Calculated properties

trigonal SnSiO4 (No. 164) was studied in PBE0, where its computed band gap equals 4.24 eV.
Within PET-OMAD-S (machine-learned potential), orthorhombic MoWO6 (No. 74) (+1% isotropic strain within the (100) plane) is found to have an energy relative to the unstrained cell of 3.274 meV/atom and a mean in-plane stress, positive in tension of 3.608 GPa.
rhombohedral InScB2O6 (No. 148) (uniaxial strain ε = -1.2% along [1-100]) was studied in PBEsol, where its energy relative to the unstrained cell equals 1.171 meV/atom and its uniaxial stress, positive in tension equals -2.791 GPa.
rhombohedral MnCdO2 (No. 160) was studied in PBE (remark: not the ground state), where its density equals 5.473 g/cm³, its mean distance to the nearest neighbour equals 2.077 Å, its lattice constant a equals 3.497 Å, its lattice constant c equals 17.13 Å and its mean distance from the Mn site to its 4 nearest neighbours equals 2.064 Å.
tetragonal TiPbO3 (+0.5% isotropic strain within the (001) plane) was studied in PBEsol, where its computed band gap equals 1.62 eV.
Within PBEsol, a sheet of VMoSeTe3 (+1.2% biaxial strain in its plane) is found to have a magnetic moment of 0.14 μB per atom.
trigonal GeSi2 (No. 164) (-2% isotropic strain within the (0001) plane) was studied in PBEsol, where its lowest optical phonon at the zone centre (negative if imaginary) equals 71.43 cm⁻¹.
In experiments on unstrained InN (Fm-3m), the bulk modulus is 170 GPa. Within CHGNet 0.3.0 (machine-learned potential), rock-salt InN (Fm-3m) (on the lattice of ScN) is found to have a bulk modulus of 330 GPa.
Measurements on unstrained RbC8 (Fddd) find a band gap of 0 eV (a metal, no gap). Within PBE+D3(BJ), hexagonal RbC8 (No. 191) (+1.5% isotropic strain within the (0001) plane) is found to have a computed band gap of 0.00 eV.
Within AM05, tetragonal HfZrPb2O6 (No. 123) (in the unit cell of Pb2ZrTiO6) is found to have an electron effective mass of 0.26 electron masses.
monoclinic GeSSe (No. 11) was studied in PBE+D3(BJ), where its formation energy equals -0.24 eV per atom.
Within LDA, orthorhombic NbSi (No. 65) is found to have a volume of 15.1 Å³ per atom.
Th2N2Se (I4/mmm) was studied in LDA, where its formation energy equals -2.12 eV per atom.
rhombohedral LuSc2LaO6 (No. 155) was studied in PBEsol, where its electron effective mass equals 0.65 electron masses.
orthorhombic AlInScN3 (No. 44) was studied in PBE, where its computed band gap equals 1.91 eV.
Within SevenNet-l3i5 (machine-learned potential), tetragonal YHF2 (No. 123) is found to have a shear modulus (Hill average) of 23.44 GPa, a Young's modulus (Hill average) of 63.60 GPa, an elastic constant C11 of 204.6 GPa, an elastic constant C12 of 19.85 GPa, an elastic constant C13 of 15.01 GPa and an elastic constant C33 of 162.2 GPa.